DFT results

chalcopyrite zinc germanium diarsenide by r2SCAN meta-GGA -> maximum eigenvalue of the hole effective-mass tensor 0.33 m_0, m*_DOS,h 0.43 m_0, splitting between the top two valence bands at the VBM 0.09 eV, smallest energy separation to the next band among states near the valence band maximum 0.02 eV, larger of the average electron and hole effective masses 0.30 m_0 [experiment: hole mass 0.4 m_e (chalcopyrite)]
AcGa2 [P6/mmm, #191] by r2SCAN meta-GGA -> ρ(300 K) for 8 nm × 8 nm wire from r2SCAN 65.6 uOhm cm
InBi [P4/nmm] by DFT (PBEsol) -> electrical resistivity at 300 K 26 uOhm cm [experiment: resistivity 100 μΩ cm]
ScMg2Al [P4/mmm, #123] by r2SCAN meta-GGA -> cell volume per atom 21 A^3/atom
CdSnI4 [Pmma, #51] by r2SCAN meta-GGA -> electron band mass 0.26 m_0
Ca2Ga2Te [R-3m, #166] by r2SCAN meta-GGA -> net magnetization 0.0 μB per atom
Sc2ReC2 [C2/m, #12] by r2SCAN+rVV10 -> maximum Drude plasma frequency 2.69 eV, ωp,max/ωp,mid 1.1
Na2TlTaSe4 [I-42m] by the Wannier-Mott model (on r2SCAN's masses and permittivity) -> Wannier-Mott exciton binding energy 0.150 eV, a_exc (Wannier-Mott) 7.8 Å
Cu2Te2I [Immm, #71] by r2SCAN+rVV10, for the best-conducting or the mean polarisation -> lowest plasmon energy ħω_p (highest-conductivity or averaged polarization) 6.71 eV
lithium orthoantimonate [C2/m, #12] by r2SCAN meta-GGA -> formation energy per atom -2.0 eV per atom
YAB (YAl3(BO3)4) [R32] by r2SCAN, of the electrons alone, at long wavelengths -> refractive index n 1.755, birefringence 0.074 [experiment: refractive index 1.7553 (at 1064 nm, in the basal plane), size of the birefringence 0.0684 (at 1064 nm)]
Ba2SrWO6 [P21/c, #14] by r2SCAN meta-GGA -> ρ 6.73 g/cm^3, E_hull (compound itself excluded from the hull) -37 meV atom⁻¹, cohesive energy 6.08 eV per atom
rubidium silver bismuth chloride [Fm-3m, #225] by HSE06+D3 -> calculated Eg 2.8 eV
Sn3GeTeS3 [Pmn21, #31] by r2SCAN meta-GGA -> ρ 5.07 g/cm^3, E_hull (compound itself excluded from the hull) 26 meV atom⁻¹, cohesive energy 3.46 eV per atom
La3Ta2N6 [I4/mmm, #139] by r2SCAN meta-GGA -> formation energy per atom -1.6 eV per atom
Y2C2Se [C2/m, #12] by r2SCAN+rVV10 -> lowest principal plasma energy 2.43 eV, flat-surface solar absorptance 49 %, plasmonic quality factor −ε1/ε2 at 633 nm 0.00, R at 633 nm 39 %, visible light transmission (VLT) at 10 nm film thickness 79 %, ΔR between polarizations at 633 nm 73 points
YCH [C2/m, #12] by isotropic Eliashberg theory in r2SCAN -> superconducting critical temperature Tc from the isotropic Eliashberg equations 1.6 K
In2MoS2 [P-6m2] by r2SCAN+rVV10 -> cell volume per atom 21 A^3/atom
KAlH2F2 [Pc, #7] by r2SCAN+rVV10 -> net magnetization 0.0 μB per atom
Ba2PtHfO6 [Fm-3m] by HSE06 hybrid DFT -> net magnetization 0.0 μB per atom
sodium metathioantimonite [Pm, #6] by r2SCAN, averaged at 300 K -> avg. mh* 0.19 m_0
NaLiHg2Bi2 [P-3m1, #164] by r2SCAN meta-GGA -> formation energy per atom -0.2 eV per atom
LiTaO2F2 [I-4m2, #119] by r2SCAN+rVV10 -> cell volume per atom 12 A^3/atom
SrAlHO2 [Ima2, #46] by r2SCAN meta-GGA -> hydrostatic piezoelectric coefficient dh 20.3 pC/N, algebraically smallest principal piezoelectric strain constant under a polar-axis field 1.1 pC/N, maximum shear piezoelectric coefficient 30.3 pC/N, maximum thickness-shear electromechanical coupling coefficient k² 12.2 %